{"compound": "CCHCHC adsorbed on Pt(111)", "method": "RPBE//rev-vdW-DF2", "remark": "the same calculation in rev-vdW-DF2 missed its lab check", "formation energy (reference species: CH4(g), H2(g)) [eV]": 5.93}
{"compound": "SiO2(101) (α-cristobalite, 4.9 single silanols/nm²)", "system": "band of the symmetric C-H stretch of CH2 bonded to two C (mixed with the C-H stretch of CH2 bonded to two C; one mode per cell) at the reacting site after the step O-H* + Ir(MeCp)(chd) → O-Ir(chd)* + MeCpH (chd = 1,3-cyclohexadiene), 1.6 nm² cell", "method": "rev-vdW-DF2", "remark": "not checked against measurements; the product may have lower forms", "per-cell infrared absorption intensity for light polarized normal to the surface [km/mol]": 1.4}
{"compound": "β-gallia", "system": "complex formed by a Li-for-Ga substitution and a Zr-for-Ga substitution, charge +1, spin 1, on the Ga site with 4 O at a mean 1.84 Å and the Ga site with 6 O at a mean 2.00 Å, about C1 symmetry, nucleus: Ga with 6 O at 1.93 to 2.06 Å, 2.01 Å from the atom with the most spin", "method": "PBEsol on HSE06 geometries", "remark": "the isotropic part lacks core polarization", "gallium-69 contact hyperfine constant [MHz]": -37.1, "⁶⁹Ga anisotropic hyperfine parameter b (A∥ = a + 2b) [MHz]": -0.47}
{"compound": "SiH3Cl* → SiH2Cl* + H* on NiSi(111), Ni/Si termination, 1.9 OCH(CH3)CH2NMe2 per nm² precoverage", "system": "1.54 nm² cell, dmap: 1-dimethylamino-2-propoxide", "method": "optB88-vdW//rev-vdW-DF2", "remark": "the same calculation in rev-vdW-DF2 missed its lab check on clean surfaces' barriers; the layer rearranges into a lower form than its reference; the layer has a lower arrangement that the search missed", "transition-state energy relative to the separately adsorbed products [eV]": 1.09}
{"compound": "monoclinic cobalt monogermanide", "measured": "a = 11.65, b = 3.807, c = 4.945 Å (on the paper's own axes)", "method": "GGA-PBEsol", "cell parameter a [Å]": 11.5224, "lattice parameter b [Å]": 3.7145, "lattice parameter c [Å]": 4.8635}
{"compound": "product complex of the gas-phase silylation MoH2Cp2 + Si2Cl6 → MoH(SiCl3)Cp2 + SiHCl3", "system": "singlet", "method": "PBE0-D3(BJ)//ωB97X-D3(BJ)", "remark": "not checked against measurements", "relative enthalpy ΔH at 298 K (isolated reactants taken as zero) [kJ/mol]": -108.8}
{"compound": "silicon carbodiimide nitride", "space_group": "Aea2, No. 41", "system": "Er-for-C substitution", "method": "DD-RSH-CAM", "remark": "this charge state isn't settled", "nearest-neighbor Er-N distance (charge state +3) [Å]": 2.21, "off-centre displacement of the Er atom at charge +3 [Å]": 2.17, "nearest-neighbor Er-N distance (charge state +1) [Å]": 2.12, "off-centre displacement of the Er atom at charge +1 [Å]": 1.85, "nearest-neighbor Er-N distance (charge state 0) [Å]": 1.96, "off-centre displacement of the Er atom at charge 0 [Å]": 1.71}
{"compound": "Co(EtCp) adsorbed on Co/Si-terminated CoSi2(110)", "method": "rev-vdW-DF2", "remark": "this method missed its lab check", "formation energy, ΔE_form, using solid Co, CH4 gas and H2 gas as references [eV]": 5.17}
{"compound": "HBr-covered hexagonal La2O3(0001) (1.7 HBr per nm², starting from the bare surface)", "system": "1.20 nm² cell", "method": "r²SCAN+rVV10", "remark": "from a provisional projection", "mean ICOHP for H-O pairs where the added H binds to 1 O [eV]": -9.38, "average H–O ICOBI of added H atoms coordinated to 1 O": 0.81}
{"compound": "one Sc atom on free-standing monolayer 1H-WS2 with two neighbouring S vacancies in the upper face", "system": "where it lands from below", "method": "r²SCAN+rVV10", "Sc Bader charge [e]": 1.45, "m_Hirshfeld(Sc) [Bohr magnetons]": 0.67, "total spin moment M_tot [Bohr magnetons]": 1, "shortest Sc–S interatomic distance [Å]": 2.37, "shortest Sc–W interatomic distance [Å]": 3.30}
{"compound": "gas-phase dissociative ionization e⁻ + MgCpCl → MgCp + Cl⁺ + 2 e⁻", "method": "CCSD(T)//ωB97X-D3(BJ)", "remark": "not checked against measurements", "0 K thermochemical limit for the reaction [eV]": 17.77}
{"compound": "HfO2(-111) (monoclinic, clean surface)", "system": "surface Hf atom (bonded to 6 O, and to F of the adsorbate; 1.1 Å below the adsorbate-free surface's top heavy atom; one of 3 alike) beside reacted TaF5 (split into F4Ta (on Hf and O) and F (on Hf)), coverage 0.76 per nm²", "method": "HSE06 ΔSCF on r²SCAN+rVV10 geometries", "remark": "its lab check passed, but had no case like this; its calibration, in a metal, may not carry over; other products may be lower; less sure for a transition metal in a compound", "Hf 4f7/2 binding energy (referenced to the vacuum level of the adsorbate-free surface, calibrated to one measured line) [eV]": 21.62}
{"compound": "the reaction Si3H8* → SiH3SiH2SiH2* + H* on Ru/Si-terminated CsCl-type RuSi(110) precovered with 12.3 O per nm²", "system": "0.97 nm² cell", "method": "harmonic transition-state theory on optB88-vdW//rev-vdW-DF2", "remark": "the same calculation in rev-vdW-DF2 missed its lab check on clean surfaces' barriers; the layer has a lower arrangement that the search missed; the surface itself rearranges; counts from the reactant's rearranged layer; the search may have missed a lower arrangement of the layer; may include a further rebuilding of the surface; any barrier to entering the layer is left out", "log10 of the reactive sticking coefficient at 300 °C, neglecting site blocking by the layer": -5.6}
{"compound": "clean GaN(10-10)", "system": "ordered monolayer of the carboxylic acid C12H24O3 (R-COOH → RCOO* + H*, R = 11-hydroxyundecyl, H* on a surface anion), 2.43 molecules per nm², 2 per cell", "method": "rev-vdW-DF2", "remark": "this kind of calculation missed its lab check; such tilts were far too large", "mean chain tilt from the substrate normal [°]": 66.5}
{"compound": "amorphous In-Ga-Zn oxide (In:Ga:Zn = 2:1:2)", "system": "In atom (bonded to 6 O; to 5 O without the defect; 2.63 Å from the defect) at interstitial H (charge +1; as a hydroxyl; nearest metals In at 2.6 Å, Zn at 2.7 Å, In at 2.7 Å, Ga at 2.7 Å and In at 3.0 Å)", "method": "r²SCAN", "remark": "not checked against measurements; a learned potential made the glass; without the cell's charged background, about 0.2 eV higher per unit of positive charge; with the core hole its sign may differ", "In 1s binding energy shift in the initial-state approximation, relative to the In mean in the pristine film [eV]": -0.07, "In 1s binding energy shift in the initial-state approximation, relative to the same atom without the defect [eV]": 0.34}
{"compound": "conversion of surface-bound CH3CH2I to surface-bound CH3CHI and one H adatom on Mo(110) with acac preadsorbed at an areal density of 2.3 nm⁻²", "system": "1.75 nm² cell, acac: acetylacetonate", "method": "r²SCAN+rVV10//rev-vdW-DF2", "remark": "not checked against measurements; an adsorbed state may be short-lived; the layer has a lower arrangement that the search missed", "reaction energy with each species adsorbed separately [eV]": -0.14}
{"compound": "amorphous InGaZnO_x (In/Ga/Zn molar ratio 2/1/1)", "system": "O atom (bonded to 2 In, 1 Ga and 1 Zn; 2.78 Å from the defect) at an O vacancy with one H 2.3 Å away (charge -1; as H on metal; the missing O was bonded to 1 In and 2 Ga; the metals nearest to the vacant site are Ga at 1.7 Å, In at 1.7 Å, Ga at 2.2 Å, Zn at 3.2 Å and In at 3.2 Å)", "method": "r²SCAN", "remark": "such values missed their lab check; a learned potential made the glass; it may ionize in a larger cell; metals trap two of the electrons, and in HSE06 such forms are almost never as stable as charge +1", "oxygen-17 quadrupolar coupling C_Q [MHz]": -2.38, "asymmetry parameter η of the electric field gradient tensor": 0.32}
{"compound": "interstitial Li in amorphous Cu50Ta50", "system": "relaxed from the largest voids, mean over sites", "method": "r²SCAN", "remark": "a learned potential made the glass", "Li Bader charge in the transition state for the lowest-barrier migration hop [e]": 0.81, "Bader atomic volume of Li at the saddle point of the lowest-barrier jump [Å³]": 2.7, "m_Li at the transition state (TS) of the lowest-barrier hop [Bohr magnetons]": 0, "shortest interatomic distance to Li at the saddle point of the minimum-barrier jump [Å]": 2.12}
{"compound": "substitutional C on an O site with added H near the amorphous SiO2/amorphous InGaZnO4 interface", "system": "6.7 Å into the amorphous InGaZnO4 from interface 2", "method": "HSE", "remark": "one site in one model; a metastable level; the glass itself may hold the carrier; includes a wider rearrangement of the stack; an unsure charge correction; this method missed its lab check", "(+4/+3) charge transition level above the a-InGaZnO4 VBM [eV]": 2.01}
{"compound": "reaction Ir(MeCp)(chd)* → Ir(cyclo[CH2CHCHCHCHCH])(MeCp)* + H* on Ir(211) precovered with 7.7 CO per nm²", "system": "1.82 nm² cell, chd: 1,3-cyclohexadiene", "method": "optB88-vdW//rev-vdW-DF2", "remark": "the same calculation in rev-vdW-DF2 missed its lab check on clean surfaces' barriers; the clean surface's value is doubtful; it binds differently on the clean surface", "coverage-induced shift of the transition-state energy from its clean-surface value, both relative to the gas phase [eV]": 2.23}
{"compound": "solid Zn(C14H28N3OS)2 (C14H28N3OS has SMILES CC(C)N(C(=O)N=C([S-])N(C(C)C)C(C)C)C(C)C)", "system": "molecular crystal, space group P21, 2 formula units per primitive cell", "method": "r²SCAN+rVV10//rev-vdW-DF2", "remark": "the same calculation in rev-vdW-DF2 missed its lab check on differences between like compounds; melting and decomposition are ignored; a very soft mode may overstate the entropy and pressure", "decimal logarithm of the saturated vapour pressure in Pa at 200 °C": -0.2}
{"compound": "Sn(CH3)4 + GeH2 → Sn(GeH2CH3)(CH3)3 (insertion, gas phase)", "method": "transition-state theory with Eckart tunneling on PW6B95-D3(BJ)//ωB97X-D3(BJ)", "remark": "the same calculation in ωB97M-V missed its lab check on rates; may be far slower at low pressure", "decadic logarithm of the reaction rate constant in cm³ per molecule per second at 100 °C in the high-pressure limit": -14.5, "decadic logarithm of the reaction rate constant in cm³ per molecule per second at 200 °C in the high-pressure limit": -14.3, "decadic logarithm of the reaction rate constant in cm³ per molecule per second at 300 °C in the high-pressure limit": -14.2, "decadic logarithm of the reaction rate constant in cm³ per molecule per second at 400 °C in the high-pressure limit": -14.0}
{"compound": "bare β-Si3N4(0001)", "system": "surface Si atom (bonded to 3 N, and to N of the adsorbate; 0.2 Å below the adsorbate-free surface's top heavy atom; Si-N 1.73 to 1.76 Å, Si-adsorbate N 1.81 Å) beside intact adsorbed SiH2(NEt2)2, coverage 0.67 per nm²", "method": "r²SCAN ΔSCF on r²SCAN+rVV10 geometries", "remark": "its lab check passed, but had no case like this; the surface is metastable, as it has a lower form; partly dissociated, with a bond stretched by over 18%; at best metastable, as a reacted form is lower", "Si 2p3/2 binding energy (referenced to the vacuum level of the adsorbate-free surface, calibrated to one measured line) [eV]": 107.64, "E_B(Si 2p3/2) − E_B(substrate Si 2p3/2) [eV]": 0.84, "initial-state contribution to the Si 2p3/2 core-level shift relative to the substrate peak [eV]": 0.87, "ΔBE_final(Si 2p3/2) vs. substrate peak [eV]": -0.03}
{"compound": "amorphous InGaZnO_x (In/Ga/Zn molar ratio 1/4/1)", "system": "Ga atom (with a share of the trapped electrons; neighbours O at 1.87, 1.93 and 2.01 Å; nearest metal In at 2.56 Å; 3.28 Å from the defect) at interstitial H (charge -1; as a hydroxyl; nearest metals In at 2.4 Å, Ga at 2.5 Å, Ga at 2.7 Å, In at 2.8 Å and In at 2.8 Å)", "method": "LAK on r²SCAN geometries", "remark": "such values missed their lab check; a learned potential made the glass; metals trap two of the electrons, and in HSE06 such forms are almost never as stable as charge +1; includes a lasting rearrangement of the glass", "⁷¹Ga quadrupole coupling C_Q (eQV_zz/h) [MHz]": -32.2, "asymmetry parameter η of the electric field gradient tensor": 0.09}